Calculated properties

| crystal | symmetry | theory | bulk modulus by the RPA [GPa] | measured |
|---|---|---|---|---|
| Ca3V2O8 (calcium orthovanadate) | No. 15 | the RPA on the bulk modulus (on r2SCAN's orbitals) | 109 | Ca3V2O8 (trigonal whitlockite-related, R3c): bulk modulus = 69 GPa (296 K, high-pressure synchrotron powder XRD) |